Al<sub>3</sub>P<sub>2</sub>N in P-4m2, No. 115 by r²SCAN+D4 → cell volume per atom 16.3 Å^3/atom
MgHg6Se5Te2 in R3m, -1.6% biaxial strain in the (0001) plane by DFT-r2SCAN → cell volume per atom 30.3 Å^3/atom
SrCuO<sub>6</sub>I in P312, No. 149, under uniaxial strain of -0.75% in the [1-100] direction by SevenNet-0+D3(BJ) (machine-learned potential) → cell volume per atom 13.8 Å^3/atom
PbSiC in P-3m1, No. 164 by DFT-PBEsol → cell volume per atom 20.9 Å^3/atom
ZnGa<sub>2</sub>SiAs<sub>2</sub>P<sub>2</sub> in Fmm2, No. 42 by DFT-HSE06 → cell volume per atom 21.0 Å^3/atom
Sc<sub>2</sub>C<sub>3</sub>N<sub>6</sub> in C2/m, No. 12 by DFT-r2SCAN → cell volume per atom 10.9 Å^3/atom
Cd2Hg3Te5 in R3m, -1% biaxial strain in the (0001) plane by SevenNet-l3i5 (machine-learned potential) → cell volume per atom 36.3 Å^3/atom
BaSrBeAs<sub>2</sub> in Cm, No. 8 by vdW-DF3-opt1 → cell volume per atom 27.8 Å^3/atom
Rh<sub>2</sub>CuGe in Fm-3m, No. 225 by PET-OMAD-S (machine-learned potential) → cell volume per atom 12.9 Å^3/atom
Sc2MnAuC in P4/mmm, at 2 GPa by DFT-PBEsol (remark: not the ground state) → cell volume per atom 14.7 Å^3/atom
Rb2AuH5 in I4mm by DFT-PBEsol → cell volume per atom 19.3 Å^3/atom
In<sub>4</sub>AlSb<sub>5</sub> in I-4, No. 82 by DFT-PBEsol → cell volume per atom 33.4 Å^3/atom
CdZn<sub>4</sub>STe<sub>4</sub> in I-4, No. 82 by PBE0-1/3 → cell volume per atom 27.8 Å^3/atom
BaSrTe<sub>2</sub> in R-3m, No. 166, under uniaxial strain of +3% in the [11-20] direction by DFT-PBEsol → cell volume per atom 39.3 Å^3/atom
SO3 in P21/c, +2.25% biaxial strain in the (001) plane by HSE06+D3(BJ) → cell volume per atom 13.8 Å^3/atom [experimental value: unstrained SO3 (P21/c): volume = 13.78 Å³/atom (diffraction)]
LaNi<sub>2</sub>Sn in R-3m, No. 166 by SevenNet-l3i5 (machine-learned potential) → cell volume per atom 20.1 Å^3/atom